Q: What does DFT-r2SCAN give for intermetallic Ba4Au (No. 221)?
A: The volume per atom is 56.7 A^3/atom.

Task: estimate the DFT-r2SCAN result for the cesium rhenium fluoride Cs3ReF8 (No. 186).
Answer: volume per atom 20.0 A^3/atom

Task: estimate the DFT-r2SCAN result for Cr2RhIr (Pmm2).
Answer: volume per atom 13.5 A^3/atom

Q: What does DFT-r2SCAN give for intermetallic Au3Al2 (No. 62)?
A: The volume per atom is 17.5 A^3/atom.

Q: What does DFT-r2SCAN give for intermetallic CaZrPt2Ga2 (No. 164)?
A: The volume per atom is 19.5 A^3/atom.

Q: What does DFT-r2SCAN give for the yttrium rhenium boride Y3ReB7 (No. 63)?
A: The volume per atom is 11.9 A^3/atom.
In experiments on it, the volume is 11.98 Å³/atom (diffraction).

Q: What does r2SCAN+U give for Co2Fe3Sn(PO4)6 (No. 1)?
A: The volume per atom is 12.2 A^3/atom.

Q: What does DFT-r2SCAN give for intermetallic Hf2PdZn (No. 123)?
A: The volume per atom is 17.9 A^3/atom.